Computed values

| formula | symmetry | system | method | remark | result | measured |
|---|---|---|---|---|---|---|
| TiIrCdAl | F4̄3m, no. 216 | - | PBEsol | - | electron effective mass m* 1.57 m_e | - |
| ordered In₀.₅Al₀.₅P | P4̄m2, no. 115 | - | evGW0@PBEsol | - | calculated smallest direct gap 2.443 eV | In0.5Al0.5P (zincblende random alloy, F-43m): smallest direct gap = 2.6 eV (film, low-temperature optical absorption) |
| Ba₂Cd₂In | Immm, no. 71 | - | PBEsol | - | average volume per atom 33 Å³ per atom | - |
| La₂Cu₄Zn₃Hg | C222, no. 21 | - | r2SCAN | - | average volume per atom 19 Å³ per atom | - |
| ordered Sn₀.₂Ge₀.₈ | Imma, no. 74 | +1.2% biaxial strain in the (100) plane | vdW-DF-cx | - | average DOS within approximately ±0.2 eV of the Fermi level 0.062 states/eV per atom | - |
| L10 NiFe | P4/mmm | -1.5% uniaxial strain along [100] | optPBE-vdW | - | average DOS within approximately ±0.2 eV of the Fermi level 0.647 states/eV per atom; spin polarisation in the vicinity of the Fermi level -42.58 %; largest single-site spin moment (m_max) 2.615 Bohr magnetons; ΔE vs. the undeformed cell 2.601 meV atom⁻¹; uniaxial stress (tension positive) -4.462 GPa | unstrained Fe0.5Ni0.5 (alloy, Fm-3m): ordered moment = 2.6 μB (for Fe, neutron diffraction and magnetometry) |
| Sn₆O | P3̄1m, no. 162 | - | LDA | - | average volume per atom 23 Å³ per atom | - |
| Ba₂PtO₄ | Pbam, no. 55 | - | r2SCAN+rVV10 | - | heat of formation -2.0 eV atom⁻¹ | - |
| ScIn2N3 | P-3m1 | - | SevenNet-0 (machine-learned potential) | - | Voigt–Reuss–Hill shear modulus 71.91 GPa; isotropic Young's modulus in the Voigt–Reuss–Hill (VRH) scheme 187.7 GPa; elastic modulus C11 278.6 GPa; elastic modulus C12 120.4 GPa; elastic modulus C13 95.18 GPa; elastic modulus C33 269.1 GPa | - |
| B₄P₂AsSb | Amm2, no. 38 | - | GLLB-SC | - | hole conductivity effective mass (directional harmonic mean) 0.259 m_e | - |
| SrAgP | P6₃/mmc, no. 194 | - | r2SCAN | - | min. optical phonon freq. at Γ (imag. as negative) 76.96 cm^-1; average κ_L at 300 K 3.861 W/m-K; lattice thermal conductivity perpendicular to the c axis at 300 K 4.129 W/m-K; κ_L,c(300 K) 3.325 W/m-K; orientation-averaged phonon thermal conductivity at 300 K for isotopically pure material 3.896 W/m-K | - |
| BaZrSb₂O₈ | P3̄m1, no. 164 | - | PBEsol+D3(BJ) | without LO-TO splitting | maximum zone-center phonon frequency (no LO-TO splitting) 914 cm^-1 | - |
| Ag₂B₂SSe₃ | C2, no. 5 | - | LDA | doubtful | hole conductivity effective mass (directional harmonic mean) 0.317 m_e | - |
| Zn₇Se₂S₄Te | Cm, no. 8 | - | PET-OMAD-S (machine-learned potential) | - | heat of formation -0.7 eV atom⁻¹ | - |
| AgCu8 | I4/mmm | +2.4% biaxial strain in the (001) plane, other dimensions held | PET-OMAD-S (machine-learned potential) | - | ΔE vs. the undeformed cell 12.36 meV atom⁻¹; average in-plane stress (tensile positive) 6.495 GPa | - |
| In₂GeTe | I4̄2d, no. 122 | +1.6% biaxial strain in the (001) plane | r2SCAN | doubtful: the gap is so narrow that the bands may be crossed or inverted | calculated smallest direct gap 0.081 eV | - |